DFT results

PET-OMat-S (machine-learned potential) gives monoclinic Li₂InAlS₂Se₂ [C2] a bulk modulus B of 37 GPa.
PBEsol+DMFT gives ScTiAg4 [P4/mmm] a largest long-lived d-shell local moment in the paramagnetic state of 0.591 Bohr magnetons, a largest instantaneous d-electron local moment of 1.770 Bohr magnetons and a m*/m_band of 1.624.
DFT-r2SCAN gives SrCd2Ge2 [I4/mmm] a c-axis resistivity–mean free path product of 13.99 10⁻¹⁶ Ω m².
r2SCAN+rVV10 gives trigonal HfVTi₂S₈ [P3m1] (in the HfZrTi₂S₈ lattice) a net magnetization of 0.1 Bohr magnetons per atom.
DFT-r2SCAN gives orthorhombic CsSnBr3 [Pnma] an atomic volume of 37 Å3/atom.
DFT-PBEsol gives Hf2ZrMoC4 [Pmmm] (remark: doubtful: the average over energy may be far from the value at the Fermi level itself, and can even change the other way) a density of states within about 0.2 eV of the Fermi energy of 0.368 states/eV per atom.
DFT-r2SCAN predicts that cubic Cs₂NaSbBr₆ [Fm3̄m] has a calculated minimum direct band gap of 3.000 eV.
DFT-r2SCAN gives RuAl2 [I4/mmm] an atomic volume of 14 Å3/atom.
DFT-PBEsol gives chalcopyrite CuBSe₂ [I4̄2d] (-1.5% strain applied along the [110] axis) a strain energy Es of 1.771 meV per atom and a uniaxial tensile stress (negative in compression) of -2.307 GPa.
AM05 gives tetragonal MoWO₆ [P4/n] (remark: doubtful) a directional harmonic mean hole mass ⟨1/mh*⟩⁻¹ of 1.798 m_0.
DFT-r2SCAN gives monoclinic K₂HOCl [P2₁/m] (+2% [001] uniaxial strain, lateral dimensions fixed) a low-frequency dielectric constant of 6.
DFT-PBEsol gives trigonal Li₃YSc₂S₃Te₃ [P31m] (+0.8% (101̄0) biaxial strain) a minimum optical phonon frequency ω_min at the Γ point (imaginary modes negative) of 59.75 cm-1.
DFT-r2SCAN gives rhombohedral Mg₃InGaO₆ [R3m] an a-axis lattice constant of 3.319 Å, a lattice parameter c of 40.59 Å, a calculated density of 4.545 g/cm3 and an average nearest-neighbor distance of 1.969 Å.
HSE06+D3 predicts that tetragonal mercury(I) fluoride [I4/mmm] (at 4 gigapascals) (remark: without LO-TO splitting) has a maximum zone-center phonon frequency (no LO-TO splitting) of 342 cm-1.
r2SCAN+SOC gives AuNi3 [Pm-3m] (on the lattice of AuCu3) a net magnetization of 0.5 Bohr magnetons per atom. In experiments on unstrained Ni0.75Au0.25 (alloy, Fm-3m), the saturation moment per atom is 0.32 μB (quenched solid solution, from saturation magnetisation extrapolated to 0 K).
PET-OMat-S (machine-learned potential) gives body-centered tetragonal indium metal (-0.8% strain applied along the [110] axis) an atomic volume of 27 Å3/atom. In experiments on unstrained In (I4/mmm), the volume is 25.49 Å³/atom (diffraction).
PET-MAD-S 1.6 (machine-learned potential) gives tetragonal YZrNb₂Ge₂ [P4mm] an E_f of -0.7 eV atom⁻¹.
DFT-PBEsol gives tetragonal Cu₂SnGeAs₄ [I4̄] a density of states within about 0.4 eV of the Fermi energy of 0.429 states/eV per atom, a Hill shear modulus of 14.75 GPa, a Young's modulus E in the Hill approximation of 41.46 GPa, a highest Γ-point phonon frequency of the simulation cell of 252.1 cm-1, a mixing enthalpy with respect to I4̄2d CuGeAs₂ and I4̄2d CuSnAs₂ of 2.452 meV per atom and a νH of 0.405.
DFT-PBEsol predicts that tetragonal InAl₃P₄ [I4̄2m] has a minimum optical phonon frequency ω_min at the Γ point (imaginary modes negative) of 101.2 cm-1, an orientation-averaged phonon thermal conductivity at 300 K of 24.85 W m-1 K-1, a lattice contribution to the thermal conductivity normal to the c axis at 300 K of 25.84 W m-1 K-1, a c-axis lattice thermal conductivity at 300 K of 22.87 W m-1 K-1 and an average κL at 300 K (isotopically pure) of 24.91 W m-1 K-1.
DFT-PBEsol gives monoclinic BiGaO₃ [Cm] a low-frequency dielectric constant of 49.
DFT-r2SCAN gives MgVO3 [Cmcm] a minimum optical phonon frequency ω_min at the Γ point (imaginary modes negative) of 92.32 cm-1.
DFT-r2SCAN gives tetragonal mercury selenogallate [P4̄2m] an atomic volume of 26 Å3/atom.
GW (G0W0@PBE) gives L12 NbRh₃ a calculated E_gap of 0.0 eV.
DFT-r2SCAN predicts that rhombohedral Au₃NbSe₃Te [R3m] (remark: without LO-TO splitting) has a maximum zone-center phonon frequency (no LO-TO splitting) of 272 cm-1.
DFT-r2SCAN predicts that orthorhombic BiInSb₂Te₆ [Imm2] has an a-axis lattice constant of 4.438 Å, a b-axis lattice constant of 6.312 Å, a lattice parameter c of 23.16 Å, a calculated density of 6.821 g/cm3 and an average nearest-neighbor distance of 3.101 Å.
BLYP gives hexagonal BaAuCu [P6̄m2] a bulk modulus B of 50 GPa.
SCAN+rVV10 predicts that C3BrN [P21/m] (at 2 GPa) has a calculated E_gap of 3.3 eV.
WC gives ZnLa2N2 [I4/mmm] an atomic volume of 18 Å3/atom.
DFT-HSE06 gives monoclinic Ga₆AsP₂Sb₃ [C2/m] (in the In₆AsP₂Sb₃ lattice) a calculated E_gap of 0.0 eV.
PET-OMat-S (machine-learned potential) predicts that monoclinic Be₂Pb₂P₃Sb [C2] has a bulk modulus B of 58 GPa.
SOGGA predicts that rhombohedral BaMgF₂ [R3̄m] has an elastic stiffness coefficient c33 of 68.56 GPa, an elastic stiffness coefficient c44 of 21.64 GPa, a νH of 0.327, a polycrystalline P-wave velocity of 4.352 km s⁻¹, a vt (polycrystal) of 2.206 km s⁻¹ and a θD from the mean sound velocity of 259.3 K.
DFT-r2SCAN predicts that tetragonal Ba₁₀CaLa [I4/mmm] (-1% (100) biaxial strain) (remark: without LO-TO splitting) has a maximum zone-center phonon frequency (no LO-TO splitting) of 110 cm-1.